Computed values

Task: estimate the GGA-PBE result for HfZrO4 (P-4m2) (-0.5% biaxial strain in the (001) plane).
Answer: V/N 11.3 Å³ per atom

Q: What does rVV10 give for Ge2VPS5 (P3m1, trigonal)?
A: The D(E_F) is 0.578 states/eV per atom, the spin polarization near the Fermi level is 76.54 % and the largest single-site spin moment (m_max) is 1.628 μ_B.

Task: estimate the PET-MAD-S 1.6 (machine-learned potential) result for CdMgSTe (P3m1, trigonal).
Answer: V/N 29.0 Å³ per atom

Q: What does r²SCAN+SOC give for Zr3Si3P8 (P-6, hexagonal)?
A: The calculated bandgap energy is 0.00 eV.

Task: estimate the HSE result for TiBiFe2O6 (R3) (at 1.5 GPa) (remark: not the ground state).
Answer: net spin moment 0.90 Bohr magnetons per atom

Q: What does PET-MAD-S 1.6 (machine-learned potential) give for Ag3Bi2PSe6 (P-3m1, trigonal)?
A: The lowest optical phonon frequency at Γ (imaginary shown as negative) is -189.4 cm⁻¹.

Task: estimate the SevenNet-l3i5+D3(BJ) (machine-learned potential) result for ordered In0.25Ga0.75Te (P3m1, trigonal).
Answer: bulk modulus B 28 GPa

Task: estimate the GGA-PBE result for Sr2GaSbO6 (P4/mmm, tetragonal).
Answer: bulk modulus B 139 GPa

Task: estimate the GGA-PBEsol result for ZnHgSeTe (R3m, rhombohedral).
Answer: lowest optical phonon frequency at Γ (imaginary shown as negative) 25.72 cm⁻¹

Task: estimate the PET-OMat-S (machine-learned potential) result for IrPtGe2 (Pmn21) (+0.8% biaxial strain in the (001) plane).
Answer: V/N 16.5 Å³ per atom

Task: estimate the HSE03 result for cubic barium titanium oxide (Pm-3m, cubic).
Answer: calculated bandgap energy 2.81 eV
Experimentally, it has a band gap of 3.41 eV (thermal gap from high-temperature equilibrium conductivity (above 600 C), conductivity minimum vs PO2).

Task: estimate the GGA-PBE result for CuZnSn2O6 (R3) (at 8 GPa).
Answer: V/N 11.2 Å³ per atom

Task: estimate the optB88-vdW result for Ba4Y2ScSbSe10 (Cm, monoclinic).
Answer: calculated bandgap energy 1.24 eV

Task: estimate the GGA-PBE result for Li6CSe (P-6m2, hexagonal) (lattice parameters set to Li6CS values).
Answer: density of states within about 0.2 eV of the Fermi energy 0.106 states/eV per atom

Task: estimate the PET-OMat-S (machine-learned potential) result for AgZn (Pm-3m, cubic) (lattice parameters set to MnZn values).
Answer: bulk modulus B 207 GPa

Q: What does LAK give for HfGeSi2O8 (P2, monoclinic)?
A: The calculated bandgap energy is 4.71 eV.

Q: What does GGA-PBE give for LiCu3 (I4/mmm, tetragonal) ((110) in-plane biaxial strain of -0.5%)?
A: The density of states within about 0.2 eV of the Fermi energy is 0.309 states/eV per atom, the avg. Fermi velocity v_F is 8.882 10⁵ m/s, the strain energy is 0.377 meV per atom and the average in-plane stress (tensile positive) is -0.882 GPa.

Task: estimate the rVV10 result for GeBi3SbS7 (P3m1, trigonal).
Answer: harmonic mean of the directional hole effective masses 0.384 m_0

Task: estimate the GGA-PBEsol result for ordered Ge0.5Si0.5N (P-6m2, hexagonal) (remark: doubtful: it includes the strain energy of another functional's geometry).
Answer: formation energy from the elements 0.20 eV/atom

Q: What does PET-OMat-S (machine-learned potential) give for B3NPAs (P3m1, trigonal)?
A: The Hill shear modulus is 96.53 GPa, the VRH Young's modulus is 242.4 GPa, the elastic stiffness c11 is 256.0 GPa, the elastic stiffness c12 is 144.0 GPa, the elastic stiffness c13 is 59.03 GPa and the elastic stiffness c33 is 464.9 GPa.

Task: estimate the vdW-DF-cx result for Ni2PI (P-6m2, hexagonal) (remark: without LO-TO splitting).
Answer: highest optical phonon frequency at Γ 309 cm⁻¹

Q: What does LDA give for FeCoPt (C2/m)?
A: The density of states within about 0.2 eV of the Fermi energy is 1.102 states/eV per atom, the spin polarization near the Fermi level is -45.54 % and the largest single-site spin moment (m_max) is 2.660 μ_B.

Q: What does LDA give for TiMoP (Pmn2_1, orthorhombic) ((001) in-plane biaxial strain of +1.2%)?
A: The calculated bandgap energy is 0.00 eV.

Q: What does PBE0 give for Cu2O (Pn-3m) (+3% biaxial strain in the (111) plane, other dimensions held) (remark: doubtful: it includes the strain energy of another functional's geometry)?
A: The strain energy is 18.79 meV per atom.

Q: What does SCAN give for PtMoSe3Te (P3m1, trigonal) (remark: doubtful: it includes the strain energy of another functional's geometry)?
A: The formation energy from the elements is -0.30 eV/atom.

Q: What does optB86b-vdW give for NbSTe (P-6m2, hexagonal) (lattice parameters set to TiSTe values)?
A: The density of states within about 0.2 eV of the Fermi energy is 1.183 states/eV per atom.

Q: What does PBEsol+D3(BJ) give for cubic cesium lead tribromide (+1.5% [110]/[001] shear strain)?
A: The harmonic mean of the directional hole effective masses is 0.146 m_0.
In experiments on unstrained CsPbBr3 (Pnma), the hole mass is 0.26 m_e (angle-resolved photoelectron spectroscopy).

Q: What does r²SCAN give for Ge (germanium) (Ia-3, cubic) ((110) in-plane biaxial strain of -1.5%)?
A: The density of states within about 0.2 eV of the Fermi energy is 0.134 states/eV per atom, the strain energy is 4.952 meV per atom and the average in-plane stress (tensile positive) is -2.352 GPa.

Q: What does GGA-PBEsol give for ordered Sn0.5Si0.5O2 (F-43m, cubic)?
A: The formation energy from the elements is -1.99 eV/atom.

Q: What does SCAN give for ordered W0.75Mo0.25 (C2/m, monoclinic) (R-3m-ordered)?
A: The density of states within about 0.4 eV of the Fermi energy is 0.479 states/eV per atom.

Q: What does GGA-PBEsol give for YNbO4 (I-4m2) (-1.2% biaxial strain in the (100) plane)?
A: The strain energy is 4.433 meV per atom and the average in-plane stress (tensile positive) is -3.912 GPa.

Q: What does GGA-PBEsol give for wurtzite indium(III) phosphide (+0.8% axial strain in the [1-100] direction) (remark: without LO-TO splitting)?
A: The highest optical phonon frequency at Γ is 325 cm⁻¹.
When InP (F-43m) is measured, the highest zone-centre phonon is 304 cm⁻¹ (at room temperature, by Raman scattering, on a single crystal).